Calculated properties

| crystal | space group | system | method | formation energy [eV atom⁻¹] | experiment |
|---|---|---|---|---|---|
| RbCaAs | P4/nmm | - | r²SCAN+rVV10 | -1.04 | - |
| FeB-type LaSi | Pnma | nonmagnetic calculation | DFT (r2SCAN) | -0.80 | LaSi (Pnma): formation enthalpy -130 kJ/mol (298 K) |
| tetragonal LaMnSi | P4/nmm | - | DFT (PBEsol) | -0.48 | - |
| Y3Al5O12 garnet | - | - | DFT (r2SCAN) | -3.58 | formation enthalpy -7177 kJ/mol (298 K, calorimetry) |
| rhombohedral YInTe2 | R-3m | - | r²SCAN+rVV10 | -1.14 | - |
| Li8La4TiNb7O28 | Pm | - | DFT (r2SCAN) | -3.02 | - |
| orthorhombic K2PbF4 | Pbam | - | DFT (r2SCAN) | -2.76 | - |
| tetragonal Ba3Hf2O7 | I4/mmm | - | hybrid DFT (HSE06) | -3.33 | - |
| Fe3Ru | P-6m2 | - | DFT (r2SCAN) | 0.19 | - |
| B2 SrO | - | - | DFT (r2SCAN) | -2.60 | SrO (Fm-3m): formation enthalpy -592 kJ/mol (298 K) |
| tetragonal Fe5NiB2 | I4/mcm | - | DFT (r2SCAN) | -0.10 | - |
| tetragonal PbZrO4 | I41/a | - | HSEsol | -2.21 | - |
| rhombohedral PbTi(BO3)2 | R-3 | - | r²SCAN+rVV10 | -2.62 | - |
| RbNaCdO2 | C2/c | - | DFT (r2SCAN) | -1.31 | - |
| trigonal NdRuBr | P-3m1 | - | vdW-DF-cx | -0.91 | - |
| cubic ordered CoGa0.5Al0.5 | Fm-3m | - | DFT (r2SCAN) | -0.36 | - |
| tetragonal MgGeP2 | I-42d | - | DFT (r2SCAN) | -0.40 | - |
| orthorhombic CsDyCdSe3 | Cmcm | - | r²SCAN+rVV10 | -1.61 | - |
| MgB2O4 | C2/c | - | r²SCANh | -2.75 | - |
| orthorhombic Ca2LaO2(AsO4) | Cmc21 | nonmagnetic calculation | DFT (r2SCAN) | -2.88 | - |
| V3Mn4Al | Pmmm | no spin | DFT (r2SCAN) | -0.10 | - |
| BiInTe2 | R-3m | - | HSEsol | -0.26 | - |
| Cd2MnTe3 | P3m1 | - | DFT (r2SCAN) | -0.57 | - |
| HfNbC2 | R-3m | - | DFT (r2SCAN) | -0.88 | - |
| Mg2ZnS3 | Cc | - | r²SCAN+rVV10 | -1.41 | - |
| beta-Na2S2 | P63/mmc | - | r²SCAN+rVV10 | -1.02 | formation enthalpy -398 kJ/mol, or -1.03 eV/atom (powder, 298.15 K, experimental value quoted from the National Bureau of Standards tables) |
| tetragonal Rb2K4Zn2O5 | P42/mnm | - | r²SCAN+rVV10 | -1.45 | - |
| monoclinic ordered K0.25Na0.75AlSiO4 | P21 | - | r²SCAN+rVV10 | -3.03 | - |
| orthorhombic Bi2Al4O9 | Pbam | - | DFT (r2SCAN) | -2.66 | - |
| hexagonal Ti4Al3 | P6/mmm | - | r²SCAN+rVV10 | -0.40 | - |
| tetragonal MgPd4Au4 | I4/mmm | - | DFT (r2SCAN) | -0.30 | - |
| tetragonal Ca5Sb3O | I4/mcm | - | DFT (r2SCAN) | -1.66 | - |